We ran DFT (PBE) on L10 AgAu (#123) and found that its density of states within about 0.2 eV of the Fermi level is 0.295 states/eV per atom and its mean Fermi velocity is 12.13 10⁵ m/s. When Fe9PtSn2 (Cmmm) is calculated with DFT (PBEsol), the density of states within about 0.4 eV of the Fermi level is 0.901 states/eV per atom, the spin polarisation near the Fermi level is -34.02 % and the largest spin moment on one atom is 2.347 μB. We ran DFT (PBEsol) on In₂Ru₃Mn₃C₂ (#115) and found that its net moment is 0.6 μB per atom. We ran DFT (PBEsol) on titanium dioxide (#62) (+2.25% shear strain between [100] and [010]) and found that its mean distance to the nearest neighbour is 1.823 Å, its shortest distance from Ti to its first shell of neighbours is 1.770 Å and its longest distance from Ti to its first shell of neighbours is 1.980 Å. When Ga₂NP (#156) is calculated with RPBE, the density of states within about 0.2 eV of the Fermi level is 0.067 states/eV per atom. When Sn₂ZrSSe₅ (#156) is calculated with SevenNet-l3i5 (machine-learned potential) (remark: doubtful: it includes the strain energy of another functional's geometry), the energy of formation is -0.7 eV per atom. We ran DFT (PBEsol) on TiHf2VO8 (P2) (on the lattice of TiHf2NbO8) (remark: doubtful: the average over energy may be far from the value at the Fermi level itself, and can even change the other way) and found that its density of states within about 0.4 eV of the Fermi level is 0.280 states/eV per atom and its spin polarisation near the Fermi level is 97.91 %. When Ge₃SiO₈ (#10) (-1% biaxial strain in the (100) plane) is calculated with DFT (r2SCAN), the mean electron mass is 0.33 electron masses. We ran DFT-LDA on Ta₂ScYO₈ (#3) (+1.5% uniaxial strain along [100], other dimensions held) and found that its mean distance to the nearest neighbour is 1.960 Å, its shortest distance from Y to its first shell of neighbours is 2.191 Å and its longest distance from Y to its first shell of neighbours is 2.333 Å. When Sn₃Ge₅ (#156) (-0.5% biaxial strain in the (0001) plane) is calculated with DFT (PBEsol), the energy relative to the unstrained cell is 0.654 meV/atom and the mean in-plane stress, positive in tension is -0.655 GPa. We ran DFT (PBEsol) on ZrCu (#8) (-2.4% biaxial strain in the (100) plane) and found that its density of states within about 0.2 eV of the Fermi level is 0.962 states/eV per atom, its energy relative to the unstrained cell is 6.400 meV/atom and its mean in-plane stress, positive in tension is -2.694 GPa. When Al₂PAs (#156) is calculated with DFT (PBEsol), the calculated band gap is 1.6 eV. When CuLi₂KO₂ (#107) is calculated with MACE-MPA-0 (machine-learned potential) (remark: without LO-TO splitting), the top optical phonon is 628 cm⁻¹. We ran DFT (PBEsol) on PdPtFeMn (#47) (on the lattice of MnFePtNi) and found that its mean distance to the nearest neighbour is 2.563 Å and its mean distance from the Pd site to its 12 nearest neighbours is 2.575 Å. When BiSbS₂I₂ (#31) is calculated with PBE+D3(BJ), the static permittivity is 44. When CoLi₂GeO₄ (#10) is calculated with SCAN, the net moment is 0.4 μB per atom. When Zr₂CO (#123) is calculated with MACE-MPA-0 (machine-learned potential), the shear modulus (Hill average) is 115.4 GPa, the Young's modulus (Hill average) is 300.4 GPa, the elastic constant C11 is 401.0 GPa, the elastic constant C12 is 207.8 GPa, the elastic constant C13 is 141.3 GPa and the elastic constant C33 is 487.7 GPa. We ran PET-OMat-S (machine-learned potential) on CaZn3S3Se (P3m1) and found that its elastic constant C11 is 78.96 GPa, its elastic constant C12 is 38.86 GPa, its elastic constant C13 is 34.85 GPa, its elastic constant C33 is 108.7 GPa and its elastic constant C44 is -129.5 GPa. When ZnCd₃Se₄ (#6) is calculated with HSE06@PBE, the calculated band gap is 1.5 eV. When ZrHfS₄ (#65) (at 4 GPa) is calculated with HSE06@PBE, the calculated band gap is 1.1 eV. We ran DFT (r2SCAN) on CrZrN₂ (#164) (remark: not the ground state) and found that its net moment is 0.6 μB per atom. We ran DFT (PBEsol) on Zr₂Hf₃N₅ (#71) and found that its longest distance from Hf to its first shell of neighbours is 2.265 Å. When TiW₂Ta (#47) is calculated with PET-MAD-S 1.6 (machine-learned potential), the shear modulus (Hill average) is 56.83 GPa, the Young's modulus (Hill average) is 154.7 GPa, the Poisson's ratio (Hill average) is 0.361, the longitudinal speed of sound in a polycrystal is 4.172 km/s, the transverse speed of sound in a polycrystal is 1.944 km/s and the elastic Debye temperature is 256.2 K. We ran BLYP on Ti₄CN₃ (#221) (at 10 GPa) and found that its volume is 10 Å³ per atom. When ScAl3N4 (Pm-3m) is calculated with DFT-LDA, the volume is 9 Å³ per atom. We ran GW (G0W0 from PBE) on CuAu-ordered AlGaN₂ (#115) (-1% biaxial strain in the (001) plane) and found that its calculated band gap is 4.2 eV. When MgZrBi2 (R-3m) (+1% uniaxial strain along [0001], other dimensions held) is calculated with DFT (PBE), the density of states within about 0.2 eV of the Fermi level is 0.454 states/eV per atom and the mean Fermi velocity is 4.792 10⁵ m/s. When WSTe (#156) is calculated with PBE+D3(BJ), the energy of formation is -0.4 eV per atom. When cobalt gallate (#227) is calculated with MS2, the mean electron mass is 0.29 electron masses. We ran PET-OMat-S (machine-learned potential) on hexagonal-diamond germanium and found that its volume is 24 Å³ per atom. Experiment gives Ge (Fd-3m) a volume of 22.63 Å³/atom (diffraction). When NiNbSi₄ (#38) (at 4 GPa) is calculated with WC, the volume is 13 Å³ per atom. When GeSiO₄ (#65) (on the lattice of SnSiO4) is calculated with HSE06@PBE, the calculated band gap is 2.9 eV.